AgLaMgSn2 (I-4m2) / r²SCAN-L / density of states within about 0.2 eV of the Fermi level 0.593 states/eV per atom
B12Nb (Fm-3m) / DFT (PBEsol) / formation energy -0.04 eV/atom
Ti6CoPt (I4/mmm), -2% biaxial strain in the (001) plane / HSE06 hybrid DFT / calculated band gap 0.00 eV
PtO (platinous oxide) (Fm-3m) / OFR2 / density of states within about 0.2 eV of the Fermi level 0.564 states/eV per atom / mean Fermi velocity 7.971 10⁵ m/s / energy relative to the P42/m structure 740.7 meV/atom
F6InTl (R-3) / r2SCAN meta-GGA / volume 15.0 Å³/atom
AuCoTi6 (I4/mmm) / r²SCAN-L (remark: doubtful: it includes the strain energy of another functional's geometry) / formation energy -0.13 eV/atom
AgFe8 (I4/mmm), ferromagnetic / DFT (PBEsol) / volume 11.8 Å³/atom
AlIn4NSb4 (R3m) / PET-OMAD-S (machine-learned potential) / lowest optical phonon at the zone centre (negative if imaginary) 24.79 cm⁻¹
CrPt2Sn (Fm-3m) / r2SCAN meta-GGA (remark: not the ground state) / largest spin moment on one atom 3.673 μB
Ca2CdPSb (Cmc21), uniaxial [100] strain of -0.5% / vdW-DF3-opt2 / calculated band gap 0.69 eV
BiP2Sc3 (P63/mmc), uniaxial [0001] strain of -3% / r2SCAN meta-GGA / volume 21.1 Å³/atom
MgLa2TaO6 (R-3) / DFT (PBEsol) / volume 12.5 Å³/atom
CaNb2Se6 (C2/m) / DFT (PBEsol) / bulk modulus 34 GPa
Ni2SiO4 (dinickel orthosilicate) (Fd-3m), at 5 GPa / HSE06 hybrid DFT / volume 9.1 Å³/atom [experiment: Ni2SiO4 (Fd-3m) at ambient pressure: volume = 9.30 Å³/atom (296 K, diffraction)]
PtRhSi2Sr2 (P-4m2) / vdW-DF3-opt2 / calculated band gap 0.00 eV
Au3CoSn3 (R-3) / PET-OMat-S (machine-learned potential) / volume 20.8 Å³/atom
ordered Na0.5Li0.5VSe1.5S0.5 (C2/m), under biaxial strain of -1.5% in the (001) plane / MACE-MPA-0 (machine-learned potential) / energy relative to the unstrained cell 2.665 meV/atom / mean in-plane stress, positive in tension -1.573 GPa
CTe2 (Pbcn), at 1 GPa / rVV10 / volume 31.0 Å³/atom
Gd3OZr (P-4m2) / HSE06 hybrid DFT / magnetic moment 0.00 μB/atom
Ir5Ni (Cmmm), using the Co5Ni cell parameters / DFT (PBEsol) / mean distance to the nearest neighbour 2.424 Å / mean distance from the Ir site to its 12 nearest neighbours 2.449 Å
K2AgAuSe2 (C2/m) / DFT (PBEsol) / hole mass (harmonic mean over directions) 0.743 m_e / shear modulus (Hill average) 8.18 GPa / Young's modulus (Hill average) 20.96 GPa / Poisson's ratio (Hill average) 0.281 / longitudinal speed of sound in a polycrystal 2.269 km/s
C3La2V2 (C2/m) / GAM / calculated band gap 0.00 eV
Ge6PbTa5 (Cmmm) / PET-OMat-S (machine-learned potential) (remark: without LO-TO splitting) / highest zone-center phonon 271 cm-1
ordered Rb0.5K0.5C (Cc) / r2SCAN meta-GGA (remark: doubtful) / hole mass (harmonic mean over directions) 5.230 m_e
γ′-AlCo3 / v2-sregTM / density of states within about 0.2 eV of the Fermi level 0.719 states/eV per atom / mean Fermi velocity 2.734 10⁵ m/s / spin polarisation near the Fermi level -73.92 % / largest spin moment on one atom 1.402 μB
half-Heusler TiCoAs (F-43m) / DFT (PBEsol) / shear modulus (Hill average) 97.28 GPa / Young's modulus (Hill average) 247.5 GPa / elastic constant C11 303.8 GPa / elastic constant C12 119.4 GPa / elastic constant C44 100.8 GPa
Ba2PdS (Imma) / HSE12s / calculated band gap 0.33 eV
InNi6Sb (P4/mmm) / DFT (PBEsol) / density of states within about 0.2 eV of the Fermi level 0.703 states/eV per atom
hcp argon / rVV10 / shear modulus (Hill average) 2.35 GPa / Young's modulus (Hill average) 6.03 GPa / energy relative to the fcc structure -0.01 meV/atom / Poisson's ratio (Hill average) 0.283 [experiment: Ar (solid, Fm-3m): shear modulus = 1 GPa (76.8 K, Hill average of single-crystal elastic constants), Young's modulus = 2.6 GPa (76.8 K, Hill average of single-crystal elastic constants), Poisson's ratio = 0.261 (76.8 K, Hill average of single-crystal elastic constants)]
Mg2O3Sr (Immm), using the BaMg2O3 cell parameters / AM05 / hole mass (harmonic mean over directions) 0.875 m_e
OTi3 (R32), at 4 GPa / r2SCAN meta-GGA / lattice constant a 5.097 Å / lattice constant c 28.41 Å / density 4.975 g/cm³ / mean distance to the nearest neighbour 2.057 Å / shortest distance from O to its first shell of neighbours 2.056 Å / longest distance from O to its first shell of neighbours 2.061 Å
Al3Hf3NiPt2 (P-62m), uniaxial [0001] strain of +0.8% / PET-OMAD-S (machine-learned potential) / volume 16.6 Å³/atom